DFT results

Formula & Space group & Case & Method & Remark & Energy of formation [eV/atom] & measured \\
\hline
Cs2ScAgF6 & Fm-3m & - & HSE06 & - & -3.11 & - \\
cubic SrGeS$_{3}$ & Pm-3m & - & MACE-MPA-0 (machine-learned potential) & - & -0.77 & - \\
orthorhombic MnCo$_{2}$B$_{4}$ (manganese cobalt boride) & Immm & - & PET-OMat-S (machine-learned potential) & - & -0.34 & - \\
Cu3Au-type VPt$_{3}$ & - & - & r2SCAN & - & -0.52 & VPt3 (I4/mmm): formation enthalpy = -110 kJ/mol (direct synthesis calorimetry at 1473 K) \\
orthorhombic Fe-Sn compound FeSn$_{2}$ & Fddd & - & PBEsol & - & -0.03 & - \\
CdCu4S5 & I-4 & - & r2SCAN & - & -0.35 & - \\
hexagonal Hf$_{4}$MgGaN$_{2}$ (hafnium magnesium gallium nitride) & P-6m2 & - & PET-OMat-S (machine-learned potential) & - & -1.02 & - \\
rhombohedral Na$_{4}$HgP$_{2}$ (sodium mercury phosphide) & R-3m & - & PBEsol & - & -0.34 & - \\
orthorhombic Ta-Pd-Rh compound TaPd$_{3}$Rh$_{5}$ & Imm2 & - & r2SCAN & - & -0.23 & - \\
tetragonal Mg-Sc-Ta compound Mg$_{2}$Sc$_{2}$Ta & I4/mmm & - & r2SCAN & - & 0.02 & - \\
CaIn2O4 & Fd-3m & - & LDA & - & -2.36 & - \\
monoclinic BaN$_{6}$ (barium nitride) & P2$_{1}$/m & - & optB88-vdW & doubtful: it includes the strain energy of another functional's geometry & -0.28 & formation enthalpy = -22 kJ/mol \\
orthorhombic BiSbOS$_{2}$ & Cmc2$_{1}$ & - & HSE06 & doubtful: it includes the strain energy of another functional's geometry & -0.54 & - \\
Pd2AgCu3 & I4/mmm & I4/mmm order with 67% unlike pairs & r2SCAN+SOC & doubtful: it includes the strain energy of another functional's geometry & -0.08 & - \\
tetragonal Au-Ag-Zn compound AuAg$_{4}$Zn$_{4}$ & I4/mmm & - & HSE06 & - & -0.09 & - \\
UO3 & Pm-3m & - & SevenNet-0 (machine-learned potential) & - & -3.13 & formation enthalpy = -1209 kJ/mol (298.15 K, evaluated calorimetric data) \\